{"formula": "rutile-type silica", "case": "neutral native oxygen interstitial (O_i), 24-atom cell", "xc": "DFT-r2SCAN", "computed widest gap near the Fermi level [eV]": 6.257, "computed gap between filled and empty levels [eV]": 6.257, "observed": "undoped SiO2 (P42/mnm): optical gap 8.75 eV (single crystal, 290 K, optical absorption threshold)"}
{"formula": "Ga3P2As", "sg": "P63mc, #186", "case": "indium at the gallium position (In_Ga) (next to 1 As and 3 P), 1 in 24", "xc": "DFT (LDA)", "computed widest gap near the Fermi level [eV]": 0.825, "computed gap between filled and empty levels [eV]": 0.825}
{"formula": "H2VO3", "sg": "C2/c", "case": "Ta substituting for V, 25% Ta", "xc": "rVV10", "computed widest gap near the Fermi level [eV]": 1.402, "computed gap between filled and empty levels [eV]": 0.000}
{"formula": "CsBC4N4", "sg": "C2/c, #15", "case": "cadmium at the boron position (Cd_B), 1 in 4", "xc": "DD-r²SCANH", "computed widest gap near the Fermi level [eV]": 6.311, "computed gap between filled and empty levels [eV]": 3.511, "net spin moment of the cell [μB]": 1, "largest spin moment on one atom [μB]": 0.158}
{"formula": "SnGe6Se3Te4", "sg": "Cm", "case": "neutral H interstitial, 56-atom cell", "xc": "OFR2", "computed widest gap near the Fermi level [eV]": 0.507, "computed gap between filled and empty levels [eV]": 0.000}
{"formula": "Lu2Ti2O7 (lutetium titanate)", "sg": "C2/m, #12", "xc": "PBE0", "computed widest gap near the Fermi level [eV]": 6.385, "computed gap between filled and empty levels [eV]": 6.385}
{"formula": "lithium uranium oxide Li3UO4", "sg": "I4/mmm, #139", "xc": "PBEsol+SOC", "remark": "doubtful: the moment doesn't fit the electron count, so bands are partly filled on this k-mesh", "computed widest gap near the Fermi level [eV]": 1.817, "computed gap between filled and empty levels [eV]": 0.000}
{"formula": "InGa6P2As5", "sg": "Cm, #8", "case": "neutral gallium vacancy defect (Vac_Ga) (site 6 of 6), 42-atom cell", "xc": "optB88-vdW", "computed widest gap near the Fermi level [eV]": 0.456, "computed gap between filled and empty levels [eV]": 0.000}